Calculated properties

Fe4OTe5 in Pmc21; DFT-r2SCAN; bulk modulus K 17 GPa
VCrGe2 in C2/m, #12; DFT-r2SCAN; volume per atom 15.8 A^3/atom
NaV2O4 in Cmcm, #63; DFT-HSE06; computed band gap E_g 1.11 eV
LaTi4Pd2 in I4_1/amd, #141; DFT-r2SCAN; E_form -0.40 eV per atom
HfTa2O7 in Pnma; r2SCAN+rVV10; E_form -3.30 eV per atom
Bi2CuAlS5 in Cmc2_1, #36; r2SCAN+rVV10; computed band gap E_g 0.30 eV
Al3Si in Pmma, #51; DFT-r2SCAN; volume per atom 17.0 A^3/atom
CoInF7 in C2221; r2SCAN+U+rVV10 (remark: the magnetic order is undecided); total magnetic moment per atom 0.11 μB per atom
Ag4Cu5O10 in C2/m; r2SCAN+DMFT at 600 K, paramagnetic; largest equal-time local moment along one axis in DMFT 1.01 Bohr magnetons
Y2MnMoO6 in P2_1/c, #14, start: HSE06; spin-polarised G0W0@HSE06 (with r2SCAN+U's spin-orbit coupling added); SOC-corrected G₀W₀ bandgap (HSE06 starting point) 2.10 eV; energy separation between spin-up and spin-down conduction band minima from one-shot GW on HSE06 with spin-orbit interaction 0.60 eV; offset of the lowest unoccupied d level above the conduction band edge from HSE06-based G₀W₀ including spin-orbit coupling 0.00 eV
CuSnO3 in Ibca, #73; r2SCAN+rVV10; E_form -1.41 eV per atom
GeO2 in I4_1/amd, #141; DFT-r2SCAN; volume per atom 10.3 A^3/atom [experimental value: GeO2 (P42/mnm): volume = 9.23 Å³/atom (diffraction)]
Fe3CoAs4 in P2_1/m, #11; DFT-r2SCAN; total magnetic moment per atom 0.00 μB per atom
NbCrMnAl5 in I4mm, #107, double counting: fixed, bands: pbesol, kelvin: 600; PBEsol+DMFT at 600 K with a fixed double counting, paramagnetic; PM-state E_gap (DMFT) 0.0 eV; largest dynamically screened local magnetic moment along a single axis in the paramagnetic phase (DMFT) 2.41 Bohr magnetons; largest equal-time local moment along one axis in DMFT 2.97 Bohr magnetons
C5N4 in R3c; r2SCAN+rVV10; modulus of rigidity 9 GPa; modulus of elasticity in tension 22 GPa
Nb2Fe in I4/mmm, #139, (112) slab; DFT-PBEsol; electron work function 3.55 eV
PdTeO4 in P2/m, #10; r2SCAN+rVV10; modulus of rigidity 36 GPa; modulus of elasticity in tension 92 GPa
Y2Co3Al in R-3m; DFT-r2SCAN; modulus of rigidity 38 GPa; modulus of elasticity in tension 102 GPa
ScCo2Sn in I4/mmm, #139; DFT-r2SCAN; total magnetic moment per atom 0.15 μB per atom [experimental value: ScCo2Sn (Fm-3m): saturation moment per atom = 0.255 μB (at 4.2 or 5 K)]
Cr4Ti5Si3O20 in C2, #5; r2SCAN+U; E_form -2.89 eV per atom
Sc6CdGaC2 in Fm-3m, #225; DFT-r2SCAN; computed band gap E_g 0.00 eV
KTlBr4 in I41/a; r2SCAN+rVV10; bulk modulus K 15 GPa
MgV2S3 in P6_3/mmc, #194; DFT-r2SCAN; modulus of rigidity 61 GPa; modulus of elasticity in tension 151 GPa
LaCoC in P4/mmm, #123; DFT-r2SCAN; bulk modulus K 112 GPa
Mn3FeNi4 in I4/mmm, #139; DFT-r2SCAN; largest local moment 3.75 Bohr magnetons; μ_0M 2.16 T; magnitude of the spin polarisation P at the Fermi energy 52 %
CuIn5S8 thiospinel; DFT-HSE06; computed E_g^dir 1.24 eV [experimental value: CuIn5S8 (alloy, Fd-3m): smallest direct gap = 1.62 eV (300 K, photoresponse edge of a surface barrier)]
Ni4OsTa3Te4 in P2/m; r2SCAN+rVV10; bulk modulus K 62 GPa
In3O4 in C2/c; DFT-r2SCAN; E_form -1.72 eV per atom
ScGa2CrSe6 in Pmn21; r2SCAN+rVV10; volume per atom 24.6 A^3/atom
CoZn in Pnma, #62; DFT-PBEsol; modulus of rigidity 53 GPa; modulus of elasticity in tension 144 GPa
RhRu2O6 in C2/m, #12; DFT-r2SCAN; E_form -1.13 eV per atom
Ca2NiN2 in I4/mmm, #139; DFT-r2SCAN; total magnetic moment per atom 0.00 μB per atom